Calculated properties

monoclinic As2 Be1 In2 P2 Sn1 (C2, no. 5), at 2 GPa by r²SCAN => atomic volume 23.3 Å³ per atom
In3BN2P2 (P-4m2), +0.75% biaxial strain in the (001) plane by GGA-PBEsol => atomic volume 16.7 Å³ per atom
tetragonal C1 Ge1 Si2 (P$\bar{4}$m2, no. 115), -0.5% uniaxial strain along [100] by HSE06 => atomic volume 15.0 Å³ per atom
Sr2TiPtO6 (I4/m) by r2SCAN0 => atomic volume 11.8 Å³ per atom
Heusler TiRu$_{2}$Al by mBEEF => atomic volume 13.7 Å³ per atom
Hf3Zn (Pm-3m) by PET-OMat-S (machine-learned potential) => atomic volume 20.0 Å³ per atom
Cs2KTlCl6 (Fm-3m) by r²SCAN => atomic volume 34.2 Å³ per atom
rhombohedral As1 B4 P1 Sb2 (R3m, no. 160) by r2SCAN0 => atomic volume 15.1 Å³ per atom
rhombohedral barium titanium oxide (R3m, no. 160), +1.5% uniaxial strain along [11-20] by GGA-PBEsol => atomic volume 12.8 Å³ per atom; vs expt.: unstrained BaTiO3 (R3m): volume = 12.83 Å³/atom (diffraction)
trigonal Au3 Rb1 S2 (P$\bar{3}$m1, no. 164) by PBEsol+D3(BJ) (remark: doubtful: it relaxed to a cell whose proportions differ from the given one's by over 8%) => atomic volume 24.1 Å³ per atom
Ca4Al3GaO10 (C2/m) by GGA-PBEsol => atomic volume 11.6 Å³ per atom
orthorhombic Ga1 Ru1 Zr1 (Imma, no. 74) by r2SCAN+SOC => atomic volume 16.5 Å³ per atom
rhombohedral Hg1 Pb2 S5 Sn2 (R$\bar{3}$m, no. 166) by HISS => atomic volume 24.3 Å³ per atom
orthorhombic Ni3 Pt1 Ta6 (Amm2, no. 38) by PET-OMat-S (machine-learned potential) => atomic volume 15.8 Å³ per atom
Mg5Ag3 (Cmmm) by PET-OMat-S (machine-learned potential) => atomic volume 19.3 Å³ per atom
tetragonal gallium(III) arsenide (P4$_{2}$/mnm, no. 136) by LAK => atomic volume 25.2 Å³ per atom; vs expt.: GaAs (F-43m): volume = 22.59 Å³/atom (diffraction)